ScNiGa2 (space group Cmcm) was studied in PET-OMat-S (machine-learned potential), where its volume per atom equals 15.7 Å3/atom. Experiment gives ScNiGa2 (Cmcm) a volume of 15.59 Å³/atom (diffraction).
The point defect O_N in hexagonal Hf2GeN (space group P6_3/mmc, No. 194) (1 out of 8) was studied in hybrid DFT (HSE06), where its energy of substitution equals -0.40 eV.